Computed values

* AuNaK2O (P4/mmm): DFT-HSE06 cell parameter a 5.386 angstrom, c-axis length 4.502 angstrom, density 3.994 g/cc, mean distance to the closest neighbouring atom 2.680 angstrom
* CGe2Si5 (I-42m), +2.25% shear strain between [110] and [001]: evGW0@r2SCAN calculated E_gap 0.77 eV
* ordered MgSe0.25Te0.75 (I-42m), -1.6% biaxial strain in the (001) plane: DFT-HSE06 calculated E_gap 3.10 eV
* CuCa2N2 (C2/m): MACE-MPA-0 (machine-learned potential) (remark: doubtful: it relaxed to a cell whose proportions differ from the given one's by over 8%) softest optical mode frequency at q = 0 (negative if unstable) 96.83 cm^-1
* B11 TiAg (P4/nmm): mBEEF D(E) averaged from about 0.2 eV below to about 0.2 eV above EF 0.493 states/eV per atom
* bismuth monotelluride (Fm-3m): DFT-PBEsol volume 32.7 Å3/atom [expt.: volume = 33.85 Å³/atom (diffraction)]
* NiZr2Si (P2_1/m): DFT-PBEsol softest optical mode frequency at q = 0 (negative if unstable) 109.7 cm^-1
* Rb2PdO2 (Cmc21): HLE17 hole conductivity effective mass (directional harmonic mean) 2.724 m₀